First-principles data

calcite-type ScBO<sub>3</sub> was studied in HSE, where its computed band gap equals 6.30 eV. Sr4Ge4SeS7 (space group P21) was studied in HSE, where its computed band gap equals 2.30 eV. Within DD-r²SCANH with spin-orbit coupling, B2 Ba3 Se6 (space group R-3c) is found to have a computed band gap of 3.97 eV. In the lab, I2 Pb1 (P-3m1) shows a band gap of 2.3 eV. I2 Pb1 (space group P2<sub>1</sub>/c) was studied in HSE, where its computed band gap equals 2.86 eV. Within r²SCAN, H1 Ni1 Si1 Zr1 (space group P3m1) is found to have a computed band gap of 0.00 eV. Within GGA-PBE, YAuGa (space group Pnma) is found to have a computed band gap of 0.00 eV. Within DD-r²SCANH with spin-orbit coupling, Ge1 Hf3 O8 (space group P1) is found to have a computed band gap of 6.88 eV. Ti2In5C (space group P-3m1) was studied in r²SCAN, where its computed band gap equals 0.00 eV. Ca3 Hf3 Lu2 O12 (space group Ia-3d) was studied in HSE, where its computed band gap equals 5.53 eV. Within HSE, orthorhombic perovskite CaZrO<sub>3</sub> is found to have a computed band gap of 5.68 eV. Hg1 I2 Li2 Se1 (space group Cmc2<sub>1</sub>) was studied in G0W0 with spin-orbit coupling, where its computed band gap equals 4.53 eV. Er1 I1 Se1 (space group Pmmn) was studied in HSE (remark: 4f levels left out), where its computed band gap equals 2.86 eV. Hf1 I2 S2 (space group C2/m) was studied in HSE, where its computed band gap equals 2.40 eV. Al1 K1 Sn1 (space group P4/nmm) was studied in r²SCAN, where its computed band gap equals 0.00 eV. Within HSE, I1 O5 Ta1 W1 (space group Cm) is found to have a computed band gap of 0.95 eV. Within HSE, HgZn2Se2Br2 (space group P-4m2) is found to have a computed band gap of 2.02 eV. In the lab, HgSe (F-43m) shows a band gap of 0.0 eV (zero-gap material). Within r²SCAN+rVV10, cinnabar-type HgSe (space group P3221) is found to have a computed band gap of 1.03 eV. As measured, Ba1 O1 (Fm-3m) has a band gap of 4.2 eV (single crystal). Ba1 O1 (space group F-43m) was studied in DD-r²SCANH with spin-orbit coupling, where its computed band gap equals 4.62 eV. Within r²SCAN, K1 La1 S4 Si1 (space group P2<sub>1</sub>) is found to have a computed band gap of 3.19 eV. In the lab, Ag1 Sb1 Te2 (alloy, Fm-3m) shows a band gap of 0.38 eV (infrared diffuse reflectance edge). Within HSE, Ag1 Sb1 Te2 (space group R-3m) is found to have a computed band gap of 0.00 eV. Within r²SCAN, Ge1 Lu1 Pt1 (space group Pnma) is found to have a computed band gap of 0.00 eV. Within r²SCAN, Br4 Rb1 Y1 (space group Cmc2<sub>1</sub>) is found to have a computed band gap of 4.11 eV. Within r²SCAN, Ba2SmTaO6 (space group C2/m) (remark: 4f levels left out) is found to have a computed band gap of 4.09 eV. Within r²SCAN+rVV10, Cl3 In1 Sn1 (space group Cmc2<sub>1</sub>) is found to have a computed band gap of 2.09 eV. K2 Ni1 Sb2 (space group Cmcm) was studied in HSE, where its computed band gap equals 1.11 eV. Within HSE, Tl2BiBr5 (space group Pnma) is found to have a computed band gap of 2.69 eV. Within DD-r²SCANH, Cl3 Li1 (space group C2/m) is found to have a computed band gap of 4.00 eV. Within HSE, Bi2 O5 Si1 (space group Cmc2<sub>1</sub>) is found to have a computed band gap of 4.02 eV. Within HSE, Fe2 Se3 (space group Imm2) is found to have a computed band gap of 1.57 eV. F6 Ge1 Hg1 Rb1 (space group P-1) was studied in HSE, where its computed band gap equals 5.49 eV. Rb2NaBiF6 (space group Fm-3m) was studied in G0W0 with spin-orbit coupling, where its computed band gap equals 7.57 eV. Within r²SCAN, Si3AsP2Cl3 (space group P31m) is found to have a computed band gap of 2.57 eV.